First-principles data

| Crystal | Symmetry | System | Theory | Remark | Result | measured |
|---|---|---|---|---|---|---|
| CaMg$_6$Cu$_6$ | #191 | neutral Ca-on-Mg antisite (14-fold site), supercell size: 39 atoms | LDA | - | density of states N(E) averaged over approximately E$_F$ ± 0.4 eV 0.405 states/eV per atom | - |
| TaPdNiTe$_3$ | #11 | - | r²SCAN+D3(BJ) | - | theoretical VBM–CBM gap 0.00 eV | - |
| BiSb$_3$S$_3$Te$_3$ | #6 | - | HSE06+D3 | - | theoretical direct band gap 0.666 eV | - |
| (001) V$_2$Se$_3$ surface | #2 | 7.8 Å slab | r2SCAN | not the ground state | average nearest-neighbor distance 2.470 angstrom; slab thickness between the outermost nuclei 6.416 angstrom; shortest nearest-neighbor distance 2.400 angstrom | - |
| ZrTa$_2$AlC$_2$ | #194 | Nb on the Zr site, 1 out of 8 | r2SCAN | - | density of states N(E) averaged over approximately E$_F$ ± 0.4 eV 0.274 states/eV per atom | - |
| ScTa2Ru | Immm | - | r2SCAN | - | unit-cell edge length a 3.200 angstrom; unit-cell parameter b 4.524 angstrom; c-axis lattice parameter 9.614 angstrom; density 12.12 g/cc; average nearest-neighbor distance 2.753 angstrom; shortest nearest-neighbor distance 2.747 angstrom | - |
| LaPdAuSn$_2$ | #11 | - | HSE06 | doubtful: it includes the strain energy of another functional's geometry | E$_{form}$ -0.86 eV per atom | - |
| ZrPtIn | F-43m | (110) surface, 11.2 Å film | HSE06 | doubtful: it includes the strain energy of another functional's geometry | γ$_{surf}$ 1.40 J/m2 | - |
| (110) Cu$_2$SnSSe$_2$ surface | #36 | 5.9 Å slab | HISS | doubtful: it includes the strain energy of another functional's geometry | γ$_{surf}$ 0.41 J/m2 | - |
| BaMgSi | Pnma | - | HSE06 | - | theoretical VBM–CBM gap 0.36 eV | - |
| CdZn3S4 | Cm | (010) surface, 9.6 Å film | LDA | - | conduction band minimum below the vacuum level 4.07 eV | - |
| (010) AgBi$_2$O$_3$F surface | #11 | 3.5 Å slab | HSEsol+SOC | - | theoretical direct band gap 3.722 eV | - |
| (112̄0) BaPdSbO₆ surface | #149 | 5.3 Å thick film | HSE06 | - | density of states N(E) averaged over approximately E$_F$ ± 0.2 eV 0.236 states/eV per atom | - |
| natisite-type Na$_2$TiGeO$_5$ | - | - | HISS | - | theoretical largest eigenvalue gap in the neighborhood of the Fermi level 6.382 eV; theoretical E$_{gap}$ (HOMO-LUMO) 6.382 eV | - |
| WAlO$_4$ | #65 | Si on the O site (next to 1 Al and 2 W), Si doping level: 6.25% | r2SCAN | - | unit-cell edge length a 6.470 angstrom; unit-cell parameter b 6.890 angstrom; c-axis lattice parameter 2.759 angstrom; average nearest-neighbor distance at the 3-coordinate dopant site 1.834 angstrom; volume change per atom 3.506 % | - |
| Cs$_3$KAu$_2$P$_2$ | #6 | neutral Au-on-K antisite, supercell size: 32 atoms | HSE06 | - | theoretical largest eigenvalue gap in the neighborhood of the Fermi level 0.833 eV; theoretical E$_{gap}$ (HOMO-LUMO) 0.287 eV | - |
| WSSe | #187 | - | rev-vdW-DF2 | - | theoretical VBM–CBM gap 0.84 eV | WSSe (P3m1): optical gap 1.84 eV (film, 1 layer, photoluminescence band centre) |
| (010) Rh$_2$CoCu$_2$Al$_5$ surface | #38 | 8.3 Å slab | r2SCAN | - | magnetic moment 0.08 Bohr magnetons per atom | - |
| ZrTi$_2$WC$_4$ | #12 | - | PBEsol | - | cell volume per atom 10.6 Å3/atom | - |
| ThSi2-type YSi2 | I41/amd | (110) surface, 5.5 Å film | HSE06 | doubtful: it includes the strain energy of another functional's geometry | γ$_{surf}$ 0.80 J/m2 | - |
| stishovite (silica) | #136 | - | PBEsol | - | E$_{form}$ -2.73 eV per atom | formation enthalpy -3.0207 eV/atom (stishovite, 298 K) |
| Fe$_8$Ga | #139 | neutral Ga-on-Fe antisite (14-fold site), 27-atom cell, Ga-rich growth conditions | PBEsol | - | formation energy -0.16 eV | - |
| HfWTi2O8 | Cmmm | neutral O vacancy (next to 2 Ti and 1 W), 24-atom cell | PBEsol+U | - | density of states N(E) averaged over approximately E$_F$ ± 0.4 eV 0.404 states/eV per atom | - |
| Ba$_2$Ta$_2$O$_7$ | #12 | neutral Ta vacancy defect, supercell size: 33 atoms | HSE06 | - | theoretical largest eigenvalue gap in the neighborhood of the Fermi level 3.373 eV; theoretical E$_{gap}$ (HOMO-LUMO) 3.373 eV; net spin magnetic moment per cell 1 μB; largest on-site spin moment 0.353 μB | - |
| (0001) Zr$_3$NO surface | #148 | 20.8 Å slab | HISS | - | theoretical VBM–CBM gap 0.00 eV | - |
| Ti$_2$IrGe$_2$ | #12 | Zn on the Ge site (4-fold site), 1 out of 12 | optB88-vdW | doubtful: it includes the strain energy of another functional's geometry | substitution energy 0.06 eV | - |
| (100) ZrPt$_2$Si$_2$ surface | #129 | 7.8 Å slab | optPBE-vdW | doubtful: it includes the strain energy of another functional's geometry | γ$_{surf}$ 1.65 J/m2 | - |
| Au$_2$Ag$_7$InSn$_2$ | #156 | neutral In vacancy defect, 48-atom cell, μ$_i$ = μ$_i$(pure element) | HSE06 | doubtful: it includes the strain energy of another functional's geometry | formation energy 0.10 eV | - |
| HfTi$_3$Zr$_8$N$_4$ | #12 | - | PBEsol | - | cell volume per atom 16.7 Å3/atom | - |
| Ca$_2$Zn$_3$GaGe$_4$ | #21 | Bi on the Ge site (site 1 of 3), 1 out of 12 | r²SCAN+SOC | - | density of states N(E) averaged over approximately E$_F$ ± 0.4 eV 0.198 states/eV per atom | - |
| InFeB2O6 | R-3 | Pb substituting for In, 1 in 4 | r²SCAN+rVV10 | not the ground state | substitution energy 2.62 eV | - |
| MgRh2Zn | P4/mmm | neutral Mg-on-Zn antisite, 32-atom cell | r2SCAN | - | average outward displacement of the defect's nearest neighbors 0.039 angstrom; largest displacement of a host atom 0.040 angstrom | - |